rhombohedral CsOsBr6 (R-3m, rhombohedral), under 4 GPa
functional: rSCAN
largest on-site spin moment: 1.997 μB

monoclinic MnI2 (C2/m, monoclinic), fixed MnAt2 cell
functional: LDA
largest on-site spin moment: 4.737 μB
experiment: unstrained MnI2 (hexagonal, P-3m1): ordered moment 4.6 μB (for Mn, neutron diffraction)

CoP2O6 (P-31m)
functional: LAK
remark: not the ground state
largest on-site spin moment: 2.756 μB

trigonal Na2PbMnP2O8 (P-3m1, trigonal)
functional: r2SCAN50
largest on-site spin moment: 4.676 μB

monoclinic NiVO4 (P2/c, monoclinic)
functional: HSE06
largest on-site spin moment: 0.952 μB

2H-CuCrO2, (0001) plane strained biaxially by -0.75%
functional: HSE06
largest on-site spin moment: 2.886 μB
experiment: CuCrO2 (R-3m): ordered moment 2.8 μB (for Cr, give or take 0.2, the largest moment of an elliptical helix, at 5 K, by neutron diffraction, on a single crystal)

Ca2OsBiO6 (R-3), -1% biaxial strain in the (0001) plane
functional: r2SCAN
largest on-site spin moment: 2.137 μB
median optical excitation energy: 5.237 eV
total energy per atom referenced to zero strain: 2.708 meV per atom
mean biaxial stress (tension positive): -2.926 GPa

rhombohedral OsTlBr6 (R-3m, rhombohedral), +1.5% axial strain in the [11-20] direction
functional: optB88-vdW
largest on-site spin moment: 1.619 μB

rhombohedral BiNi2GaO6 (R3, rhombohedral), (11-20) plane strained biaxially by -1.2%
functional: HSEsol
largest on-site spin moment: 1.671 μB
total energy per atom referenced to zero strain: 2.544 meV per atom
mean biaxial stress (tension positive): -3.420 GPa

triclinic C12H12Br2Cl2CuN2 (P-1, triclinic), (001) plane strained biaxially by +3%
functional: N12-SX
largest on-site spin moment: 0.598 μB

VSn2Se6 (C2/m), +1% uniaxial strain along [010]
functional: HSE06+D3(BJ)
largest on-site spin moment: 1.449 μB

monoclinic GeCu2O4 (C2/c, monoclinic)
functional: PBEsol
remark: doubtful: it relaxed to a cell whose proportions differ from the given one's by over 8%
largest on-site spin moment: 0.547 μB
experiment: GeCu2O4 (I41/amd): ordered moment 0.89 μB (for Cu, 2 K, neutron powder diffraction)

monoclinic LiNiO2 (C2/c, monoclinic)
functional: r2SCAN
largest on-site spin moment: 0.848 μB

monoclinic Co2Pt (C2/m, monoclinic), parallel spins
functional: r2SCAN
largest on-site spin moment: 2.054 μB

trigonal CaMnTeSO8 (P3m1, trigonal)
functional: r2SCAN
largest on-site spin moment: 4.537 μB

trigonal Cu2CoCrO4 (P-3m1, trigonal), uud spin arrangement
functional: HSE06
largest on-site spin moment: 2.871 μB
E − E(FM start): -0.001 meV per Cr atom

rhombohedral K2MnGeF6 (R-3, rhombohedral), (0001) plane strained biaxially by +2%
functional: DD-RSH-CAM
largest on-site spin moment: 4.720 μB

monoclinic C2CuN2Se2 (C2/m, monoclinic), under 0.5 GPa
functional: HSE06+D3(BJ)
remark: doubtful
largest on-site spin moment: 0.383 μB

rhombohedral MnSn3O8 (R-3m, rhombohedral), fixed MnPt3O8 cell
functional: rev-vdW-DF2
largest on-site spin moment: 2.785 μB
median optical excitation energy: 5.587 eV

orthorhombic CrPO4 (Cmcm, orthorhombic), under 15 GPa
functional: r2SCAN
remark: doubtful: two programs disagree under PBEsol
largest on-site spin moment: 2.841 μB
experiment: CrPO4 (β, CrVO4 type, Cmcm) at ambient pressure: ordered moment 2.5 μB (for Cr, neutron diffraction)

cubic Ra2LaOsO6 (Fm-3m, cubic)
functional: r2SCAN
largest on-site spin moment: 2.141 μB
median optical excitation energy: 7.548 eV

orthorhombic Ba2InMnO5 (Ima2, orthorhombic)
functional: PBE+U
largest on-site spin moment: 3.940 μB

tetragonal CrNi6Al (P4/mmm, tetragonal), fixed CrNi6Sn cell
functional: PBEsol+SOC
remark: doubtful: a control may not isolate what it is meant to, or may not be quite as described
largest on-site spin moment: 1.632 μB

trigonal W2MoVTe8 (P3m1, trigonal), (0001) biaxial strain, ε∥ = +1.5%, ε⊥ = 0
functional: HSE06
largest on-site spin moment: 1.475 μB